InGaS2 (P-6m2), in the InGaSe2 lattice | PET-OMAD-S+D3(BJ) (machine-learned potential) | Hill-averaged shear modulus G_H 13.15 GPa | E_VRH 30.04 GPa | elastic constant C11 64.43 GPa | elastic constant C12 14.96 GPa | elastic constant C13 1.18 GPa | elastic constant C33 10.41 GPa
TiSnTe4, two-dimensional structure | PBE | vacuum work function 5.21 eV
Mg3Cd2Zn3S8 (Cmm2) | PET-OMat-S (machine-learned potential) | lowest zone-center optical phonon frequency (negative if imaginary) 58.27 1/cm
RuMoGeSi3 (P4mm) | PET-OMat-S (machine-learned potential) | lowest zone-center optical phonon frequency (negative if imaginary) 116.6 1/cm
zinc blende HgSe (F-43m), (001) in-plane biaxial strain of +4.5% | PBEsol | lowest zone-center optical phonon frequency (negative if imaginary) 109.3 1/cm
Zn4S2SeTe (P3m1), +4.5% uniaxial strain along [0001] | PBEsol | E_strained − E_unstrained 14.16 meV atom⁻¹ | uniaxial tensile stress (negative in compression) 4.665 GPa
PdAgCoIn (P3m1) | PET-OMat-S (machine-learned potential) | E_f 0.16 eV/atom
IrAl3 (Pmm2) | PBEsol | mean Fermi velocity ⟨v_F⟩ 4.779 10⁵ m/s
bcc Hf, under 2 GPa | PBE | electronic density of states near the Fermi level (within about 0.2 eV) 1.863 states/eV per atom | mean Fermi velocity ⟨v_F⟩ 4.014 10⁵ m/s | elastic constant C11 79.65 GPa | elastic constant C12 121.9 GPa | elastic constant C44 53.42 GPa
NbMo3S8 (Pmm2), +1.5% uniaxial strain along [001] | PBE+D3(BJ) | calculated bandgap 0.00 eV
HfSi4C5 (Cm) | PET-MAD-S 1.6 (machine-learned potential) | E_f -0.24 eV/atom
rock salt NiO, (001) in-plane biaxial strain of +2% | MACE-MPA-0 (machine-learned potential) (remark: not the ground state) | atomic volume 9.8 Å³/atom; vs measured: unstrained NiO (Fm-3m): volume = 9.12 Å³/atom (diffraction)
AuFeOTe (Cmme), (001) plane strained biaxially by -2.25%, remaining dimensions unchanged | PBE | mean nearest-neighbour distance 2.403 angstrom | min. Te–1NN distance 2.894 angstrom | maximum first-shell Te–neighbour separation r_max 2.894 angstrom
Sr3CdIrO6 (R-3c), (0001) in-plane biaxial strain of -1.6% | LDA (remark: doubtful) | electronic density of states near the Fermi level (within about 0.4 eV) 0.367 states/eV per atom | near-E_F spin polarization -19.67 % | E_strained − E_unstrained 5.192 meV atom⁻¹
RuNi (Cmmm) | PBE | density 10.40 g/cm3 | mean nearest-neighbour distance 2.557 angstrom | lattice parameter a 2.716 angstrom | unit-cell parameter b 4.335 angstrom | unit-cell parameter c 4.333 angstrom | ⟨d⟩ from the Ni site to its 14 NNs 2.725 angstrom
FeCrGaO4 (Imma) | PBE+U | lattice parameter a 6.066 angstrom | unit-cell parameter b 6.111 angstrom | unit-cell parameter c 8.385 angstrom
NiMn (P-6m2) | rev-vdW-DF2 (remark: not the ground state; doubtful) | atomic volume 10.5 Å³/atom; vs measured: NiMn (P4/mmm): volume = 11.89 Å³/atom (diffraction)
Li8HfO6 (R-3), +3% uniaxial strain along [0001], other dimensions held | GLLB-SC | electron effective mass 0.67 mₑ
In2Y3Al3N8 (Pm) | LDA | calculated bandgap 0.88 eV
Al2B2N3P (R3m) | PBE+D3(BJ) | electronic density of states near the Fermi level (within about 0.2 eV) 0.065 states/eV per atom
IrMoO5 (Pmma), sheared by +2.4% between the [001] and [010] axes | optB88-vdW | electronic density of states near the Fermi level (within about 0.4 eV) 0.401 states/eV per atom | E_strained − E_unstrained 1.362 meV atom⁻¹ | shearing stress 1.544 GPa
InCoTeSe (P3m1) | LDA | electronic density of states near the Fermi level (within about 0.2 eV) 0.407 states/eV per atom | mean Fermi velocity ⟨v_F⟩ 4.579 10⁵ m/s
PtCu (I4_1/amd), in the NiCu lattice | PBE | mean nearest-neighbour distance 2.518 angstrom | ⟨d⟩ from the Pt site to its 12 NNs 2.523 angstrom
NbSSe (P-6m2) | PBE+D3(BJ) | atomic volume 19.9 Å³/atom
In2ClBr, sheet, +1% biaxial strain in its plane | PBE | directionally averaged hole effective mass (harmonic mean) 0.439 mₑ | E_strained − E_unstrained -0.025 meV atom⁻¹ | average in-plane stress (tensile positive) 0.187 N/m
TaPtS4 (P2/m), under 0.5 GPa | r2SCAN+D3(BJ) | electronic density of states near the Fermi level (within about 0.2 eV) 0.532 states/eV per atom
Na2MoO4 (Fd-3m), -1% uniaxial strain along [001] | PBEsol | lowest zone-center optical phonon frequency (negative if imaginary) 113.2 1/cm | mean high-frequency relative permittivity 2.947 | directionally averaged long-wavelength refractive index 1.717 | optical birefringence (extraordinary minus ordinary) -0.005; vs measured: unstrained Na2MoO4 (Fd-3m): refractive index = 1.714
Ge2CO6 (C222), in the Si2CO6 lattice | PBE | electron effective mass 0.52 mₑ
MgMnBi (F-43m) | PBEsol | electronic density of states near the Fermi level (within about 0.2 eV) 0.861 states/eV per atom | mean Fermi velocity ⟨v_F⟩ 2.497 10⁵ m/s | near-E_F spin polarization -78.47 % | largest atomic spin magnetic moment 3.358 μB | direction-averaged ω_p 3.498 eV | bulk resistivity × MFP, directional mean 17.19 10⁻¹⁶ Ω m²
Ba2BiTaS6 (Fm-3m) | PBE | density 5.263 g/cm3 | mean nearest-neighbour distance 2.696 angstrom | lattice parameter a 10.26 angstrom | average first-shell bond length around the S site 2.428 angstrom
Bi2OS2, sheet | PBEsol | VBM depth below vacuum 5.09 eV
PtPdSi2 (P2_1/m), (010) in-plane biaxial strain of -1% | PET-OMat-S (machine-learned potential) | lowest zone-center optical phonon frequency (negative if imaginary) 44.07 1/cm